Simulation summary

SnCrRbSe₄ (P1) was studied in DFT-PBEsol, where its max. atomic spin moment m_s equals 2.663 μB.

Within OFR2, SnSeTe (C2/m) (-1% biaxial strain in the (100) plane) (remark: doubtful: the average over energy may be far from the value at the Fermi level itself, and can even change the other way) is found to have a density of states within about 0.2 eV of the Fermi energy of 0.400 states/eV per atom.

Within DFT-HSE06, ordered PbCdS₁.₅Te₀.₅ (Amm2) is found to have an E_form of -0.47 eV per atom.

Within PET-OMat-S (machine-learned potential), HfCr4In3 (P4/mmm) is found to have a bulk modulus K of 72 GPa.

Experimentally, C6N6S3 (Pbca) has a volume of 18.88 Å³/atom (diffraction). Within MACE-MPA-0+D3(BJ) (machine-learned potential), C6N6S3 (P21) (remark: doubtful: it relaxed to a cell whose proportions differ from the given one's by over 8%) is found to have a cell volume per atom of 16.3 A^3/atom.

ordered Si₀.₅Sn₀.₅ (P3m1) was studied in evGW0@PBEsol, where its calculated band gap equals 0.75 eV.

Within SevenNet-l3i5 (machine-learned potential), Ga₄In₃P₄As₃ (R3m) (under biaxial strain of -4.5% in the (0001) plane) is found to have a strain-induced change in total energy of 38.53 meV atom⁻¹ and a mean in-plane stress σ_∥ (positive = tensile) of -5.862 GPa.

AgPtIr₂W₄ (Pmm2) (ε_biax = +1% in the (001) plane, all other strains zero) was studied in DFT-r2SCAN, where its density of states within about 0.2 eV of the Fermi energy equals 0.506 states/eV per atom, its strain-induced change in total energy equals 6.995 meV atom⁻¹ and its mean in-plane stress σ_∥ (positive = tensile) equals 7.261 GPa.